Relaxed structures from a DFT study of CdTe (F-43m) with I on 1.56% of the Te sites (2.3×10²⁰ cm⁻³); periodic array of neutral dopants, at the undoped r2SCAN+rVV10 lattice

They can include metastable forms, forms that only their symmetry keeps from distorting, and reference structures, such as a clean host or a free molecule. Many lattices were held, and may come from another functional.

A doped cell (64 Cd, 1 I and 63 Te atoms), relaxed in r2SCAN on the undoped crystal's lattice:
128
Lattice="0 13.0339 13.0339 13.0339 0 13.0339 13.0339 13.0339 0" pbc="T T T"
Cd 3.257 3.257 0.037
Cd 6.519 6.519 0.002
Cd 9.774 9.774 0.002
Cd 13.036 13.036 0.037
Te 1.629 1.629 1.646
Te 4.893 4.893 1.634
Te 8.146 8.146 1.629
Te 11.4 11.4 1.634
Cd 6.514 3.254 3.261
Cd 3.254 6.514 3.261
Cd 9.774 6.519 3.257
Cd 6.519 9.774 3.257
Cd 13.038 9.778 3.261
Cd 9.778 13.038 3.261
Cd 16.298 13.029 3.267
Cd 13.029 16.298 3.267
Te 4.887 1.63 4.889
Te 1.63 4.887 4.889
Te 8.142 4.893 4.883
Te 4.893 8.142 4.883
Te 11.4 8.151 4.883
Te 8.151 11.4 4.883
Te 14.662 11.406 4.889
Te 11.406 14.662 4.889
Cd 9.739 3.257 6.519
Cd 6.514 6.514 6.521
Cd 13.036 6.554 6.519
Cd 3.257 9.739 6.519
Cd 9.778 9.778 6.521
Cd 16.298 9.784 6.512
Cd 6.554 13.036 6.519
Cd 13.036 13.036 6.519
Cd 19.542 13.029 6.512
Cd 9.784 16.298 6.512
Cd 16.29 16.29 6.519
Cd 13.029 19.542 6.512
Te 8.13 1.629 8.146
Te 4.887 4.887 8.145
Te 11.394 4.899 8.117
Te 1.629 8.13 8.146
Te 8.146 8.146 8.142
Te 14.663 8.162 8.146
Te 4.899 11.394 8.117
Te 11.406 11.406 8.145
Te 17.921 11.406 8.147
Te 8.162 14.663 8.146
Te 14.663 14.663 8.146
Te 11.406 17.921 8.147
Cd 9.768 6.524 9.78
Cd 16.29 6.554 9.773
Cd 6.524 9.768 9.78
Cd 13.029 9.784 9.781
Cd 19.548 9.778 9.771
Cd 9.784 13.029 9.781
Cd 16.29 13.036 9.773
Cd 22.772 13.036 9.773
Cd 6.554 16.29 9.773
Cd 13.036 16.29 9.773
Cd 19.542 16.298 9.781
Cd 9.778 19.548 9.771
Cd 16.298 19.542 9.781
Cd 13.036 22.772 9.773
Cd 12.896 3.396 9.913
Cd 3.396 12.896 9.913
Te 11.394 1.6 11.416
Te 8.148 4.887 11.404
Te 14.693 4.899 11.416
Te 4.887 8.148 11.404
Te 11.406 8.145 11.404
Te 17.926 8.151 11.41
Te 1.6 11.394 11.416
Te 8.145 11.406 11.404
Te 14.664 11.406 11.404
Te 21.176 11.4 11.41
Te 4.899 14.693 11.416
Te 11.406 14.664 11.404
Te 17.921 14.662 11.404
Te 8.151 17.926 11.41
Te 14.662 17.921 11.404
Te 11.4 21.176 11.41
Cd 6.518 6.518 13.035
Cd 13.03 6.524 13.041
Cd 9.774 9.774 13.035
Cd 16.288 9.778 13.031
Cd 6.524 13.03 13.041
Cd 13.029 13.029 13.025
Cd 19.548 13.038 13.031
Cd 9.778 16.288 13.031
Cd 16.298 16.298 13.025
Cd 22.802 16.297 13.041
Cd 13.038 19.548 13.031
Cd 16.297 22.802 13.041
Te 14.663 14.663 14.647
Te 11.406 4.887 14.662
Te 8.146 8.146 14.663
Te 14.667 8.146 14.663
Te 4.887 11.406 14.662
Te 11.406 11.406 14.665
Te 17.926 11.4 14.659
Te 8.146 14.667 14.663
Te 21.18 14.659 14.663
Te 11.4 17.926 14.659
Te 17.921 17.921 14.665
Te 14.659 21.18 14.663
Cd 9.774 6.518 16.291
Cd 6.518 9.774 16.291
Cd 13.03 9.768 16.285
Cd 9.768 13.03 16.285
Cd 16.29 13.036 16.256
Cd 13.036 16.29 16.256
Cd 19.558 16.297 16.285
Cd 16.297 19.558 16.285
Te 11.406 8.148 17.923
Te 8.148 11.406 17.923
Te 14.693 11.394 17.911
Te 17.933 14.634 17.911
Te 11.394 14.693 17.911
Te 14.634 17.933 17.911
Te 21.179 17.921 17.923
Te 17.921 21.179 17.923
Cd 12.896 12.896 19.413
Cd 16.43 16.43 19.413
Cd 19.558 19.558 19.546
Cd 22.802 22.802 19.546
Te 11.394 11.394 21.21
I 14.663 14.663 21.18
Te 17.933 17.933 21.21
Te 21.18 21.18 21.184
